DFT results

crystal, symmetry, system, functional, result, experimental value
Bi1 P2 Se1 Y4, No. 10, -, AM05, electronic DOS in a window of about ±0.2 eV centered on the Fermi energy 0.283 states/eV per atom, -
Pt3 Zn1, No. 69, -, LDA (VWN), electronic DOS in a window of about ±0.4 eV centered on the Fermi energy 0.984 states/eV per atom, -
cubic potassium zinc trifluoride, -, ε_biax = -1.5% in the (001) plane, G0W0+BSE, Eb (lowest direct exciton) 1.359 eV; spectral position of the lowest-energy bright exciton 8.811 eV; index of refraction at 589 nm (excitons included) 1.504, unstrained KZnF3 (Pm-3m): refractive index 1.53 (at 589 nm)
As1 Ga2 In2 P2 Sb1, No. 6, -, DFT-HSE06, "hole effective mass (harmonic mean over directions) 0.157 m₀; energy of mixing ΔE_mix (reference states: In2Ga2AsSb3 and In2Ga2AsP3, both in space group Pm) 9.355 meV atom⁻¹", -
Hf3 Sc1 Zr2, No. 189, -, MACE-MPA-0 (machine-learned potential), shear modulus (VRH average) 51.03 GPa; Hill-averaged Young's modulus 130.7 GPa; C11 161.9 GPa; C12 62.68 GPa; C13 65.11 GPa; C33 187.0 GPa, -
Co1 Ti2, No. 139, -, HISS, V/N 14.8 Å^3/atom, Co1 Ti2 (Fd-3m): volume 12.70 Å³/atom (diffraction)
Cd2HgSeTeS, C2, -, PBEsol+D3(BJ), "hole effective mass (harmonic mean over directions) 0.104 m₀; energy of mixing ΔE_mix (reference states: Cd2HgSeTe2 and Cd2HgSeS2, both in space group Imm2) 2.850 meV atom⁻¹", -
La1 Pd2 Si1, No. 166, -, DFT-r2SCAN, calculated density 7.826 g/cm³; mean nearest-neighbour distance 2.682 angstrom; length of lattice vector a 4.247 angstrom; lattice parameter c 15.48 angstrom; mean distance between the silicon site and the 6 closest atoms 2.529 angstrom, -
As1 Ga3 P1 Sb1, No. 21, -, DFT-PBEsol, K0 66 GPa, -
ThNF (thorium nitride fluoride), No. 166, -, DFT-PBEsol, V/N 15.3 Å^3/atom, -
Cs2 Nb1 Rb1 Se3 Te1, No. 8, -, DFT (LDA), V/N 36.3 Å^3/atom, -
S2 Se5 Sn4 Te1, No. 156, -, v2-sregTM, electronic DOS in a window of about ±0.4 eV centered on the Fermi energy 0.158 states/eV per atom, -